First-principles data

* Na$_2$O$_3$Si (Cmc2$_1$): LDA volume 12 Å³/atom; vs experiment: volume 12.58 Å³/atom (diffraction)
* Co$_4$PtW (F-43m): HISS calculated bandgap energy 0.0 eV
* Au$_2$Sn$_2$Sr (P4/nmm): vdW-DF2 DOS within ~0.4 eV of E$_F$ 0.420 states/eV per atom
* As$_2$Fe$_3$HfTi (R3m), 2:2 superlattice: vdW-DF2 (remark: doubtful) conduction-band effective mass 6.87 mₑ
* GaO$_4$P (I-4): HSE volume 15 Å³/atom; vs experiment: GaO4P (P3121): volume 12.74 Å³/atom (293 K, diffraction)
* In$_4$Sb (P-3m1): GGA-PBEsol calculated bandgap energy 0.0 eV
* NaO$_3$Ta (R3c): GGA-PBEsol E$_f$ -2.7 eV atom⁻¹; vs experiment: NaO3Ta (orthorhombic perovskite, Pnma): formation enthalpy -1378 kJ/mol (powder, 298 K, oxide melt solution calorimetry with thermochemical cycle)
* Pd$_4$STe (P-3m1), 2:2 superlattice: PET-MAD-S 1.6 (machine-learned potential) E$_f$ -0.1 eV atom⁻¹
* MoRh2Ga (I4/mmm): RPA@r²SCAN (remark: doubtful: it includes the strain energy of another functional's geometry) E$_f$ -0.3 eV atom⁻¹
* GaInTaZr (P4mm): LDA DOS within ~0.4 eV of E$_F$ 0.515 states/eV per atom
* Co$_3$Ga$_4$Mn (P4/mmm): BEEF-vdW magnetic moment per atom 0.3 μ_B/atom
* Cr$_2$Rh (Fd-3m): HISS volume 12 Å³/atom
* NY$_3$Zn (Pm-3m): GGA-PBEsol bulk modulus B 89 GPa
* Cu$_2$GeSSe$_2$ (Cmc2$_1$): HSEsol absorption edge at α = 10 μm⁻¹ 1.606 eV, reflectance R at λ = 589 nm 29.02 %, n at 589 nm 3.067, optical extinction coefficient at a wavelength of 589 nm 0.862, n at 193 nm 2.199, optical extinction coefficient at a wavelength of 193 nm 1.359
* Al$_2$CoNiTi (Pm), 1:1 superlattice: GGA-PBEsol magnetic moment per atom 0.1 μ_B/atom
* BiISe (P6$_3$mc): r²SCAN+D3(BJ) elastic constant C$_{33}$ 24.52 GPa, elastic constant C$_{44}$ 7.51 GPa, Poisson's ratio (Voigt–Reuss–Hill average) 0.273
* scheelite-type MoO$_4$Sr (I4$_1$/a): r²SCAN a-axis lattice constant 5.420 Å, lattice parameter c 11.98 Å, ρ 4.671 g/cm^3, mean nearest-neighbour (NN) spacing 1.912 Å, average distance d$_{avg}$ from Sr to the 8 nearest atoms 2.600 Å; vs experiment: a = 5.38, c = 11.97 Å (scheelite type), density 4.662 g/cm³ (298 K)
* SrMgNiPdSi2 (P2/c), 2 + 2 superlattice: r²SCAN average distance d$_{avg}$ from Ni to the 7 nearest atoms 2.487 Å, average distance d$_{avg}$ from Pd to the 7 nearest atoms 2.603 Å
* Cu$_2$Ta$_5$V$_5$ (Pmmm), 1:1 superlattice: r²SCAN+SOC (remark: doubtful: it includes the strain energy of another functional's geometry) E$_f$ 0.1 eV atom⁻¹
* BSe, free-standing 2D crystal, bilayer, parallel stacking, Se over B: PET-OMAD-S+D3(BJ) (machine-learned potential) bilayer E$_{bind}$ per unit area 0.506 J/m^2
* AlBiHRb (R3m): r²SCAN volume 29 Å³/atom
* Ga2TeSSe (Cc): HSE ρ 4.292 g/cm^3, mean nearest-neighbour (NN) spacing 2.390 Å, a-axis lattice constant 10.40 Å, unit-cell parameter b 9.915 Å, lattice parameter c 7.287 Å, β (conventional cell) 128.9 degrees
* Hf$_2$InN (R-3m): MS0 DOS within ~0.4 eV of E$_F$ 0.357 states/eV per atom
* Ag$_3$Au$_3$Sn$_2$ (Pmm2), 1:1 superlattice: GGA-PBEsol DOS within ~0.4 eV of E$_F$ 0.292 states/eV per atom